Simulation summary

- Cd$_6$S$_3$SeTe$_2$ [No. 156]: Stillinger-Weber (force field) (remark: without LO-TO splitting) highest Γ-point phonon frequency 361 1/cm
- Mg2SnSiO6 [R3], +1.5% biaxial strain in the (0001) plane: DFT (PBE) (remark: without LO-TO splitting) highest Γ-point phonon frequency 657 1/cm
- IrOS [No. 156]: rev-vdW-DF2 (remark: without LO-TO splitting) highest Γ-point phonon frequency 403 1/cm
- GeBi$_4$Te$_7$ [No. 164]: rVV10 (remark: without LO-TO splitting) highest Γ-point phonon frequency 138 1/cm
- Al2AsSb [R3m], +1% biaxial strain in the (11-20) plane: DFT (PBE) (remark: without LO-TO splitting) highest Γ-point phonon frequency 339 1/cm
- MoSSe [P-6m2], -1% biaxial strain in the (0001) plane: GFN1-xTB (tight binding) (remark: doubtful: it relaxed to a cell whose proportions differ from the given one's by over 8%; without LO-TO splitting) highest Γ-point phonon frequency 396 1/cm [experimental value: MoSSe (Janus 2H-type monolayer, P3m1): highest zone-centre phonon = 444 cm⁻¹ (monolayer, 10 K, Raman)]
- antifluorite diberyllium carbide, +3% uniaxial strain along [110], other dimensions held: DFT (PBEsol) (remark: without LO-TO splitting) highest Γ-point phonon frequency 713 1/cm
- gallium sesquioxide (Ga$_2$O$_3$) [No. 160], on the lattice of Al2O3: DFT (PBEsol) (remark: without LO-TO splitting) highest Γ-point phonon frequency 857 1/cm [experimental value: unstrained Ga2O3 (monoclinic beta, C2/m): highest zone-centre phonon = 766.9 cm⁻¹ (single crystal, 293 K, polarized micro-Raman)]
- calcium difluoride (CaF$_2$) [No. 225], +2.4% biaxial strain in the (001) plane: DFT (PBEsol) (remark: without LO-TO splitting) highest Γ-point phonon frequency 325 1/cm [experimental value: unstrained CaF2 (fluorite, Fm-3m): highest zone-centre phonon = 323 cm⁻¹ (single crystal, 300 K, Raman spectroscopy)]
- monoclinic AgCl<sub>4</sub>In [C2/m, monoclinic], +1.5% biaxial strain in the (100) plane, other dimensions held: DFT-LDA (remark: without LO-TO splitting) highest Γ-point phonon frequency 289 1/cm
- zirconium(IV) oxide (ZrO$_2$) [No. 137], +1.5% biaxial strain in the (110) plane: DFT (PBE) (remark: without LO-TO splitting) highest Γ-point phonon frequency 609 1/cm [experimental value: unstrained ZrO2 (tetragonal, P42/nmc): highest zone-centre phonon = 648 cm⁻¹ (powder, Raman spectroscopy)]
- 4H-gold: DFT (PBEsol) (remark: without LO-TO splitting) highest Γ-point phonon frequency 148 1/cm
- In3AlAs3Bi [Amm2]: r2SCAN+D4 (remark: without LO-TO splitting) highest Γ-point phonon frequency 301 1/cm
- CdZn$_2$Te$_3$ [No. 156]: DFT (r2SCAN) (remark: without LO-TO splitting) highest Γ-point phonon frequency 185 1/cm
- 2H beta-gallium monoselenide: PET-OMAD-S+D3(BJ) (machine-learned potential) (remark: without LO-TO splitting) highest Γ-point phonon frequency 308 1/cm [experimental value: highest zone-centre phonon = 306.4 cm⁻¹ (hexagonal layered (beta), single crystal, Raman scattering)]
- LuNi2Ge2 [I4/mmm]: PET-OMat-S (machine-learned potential) (remark: without LO-TO splitting) highest Γ-point phonon frequency 265 1/cm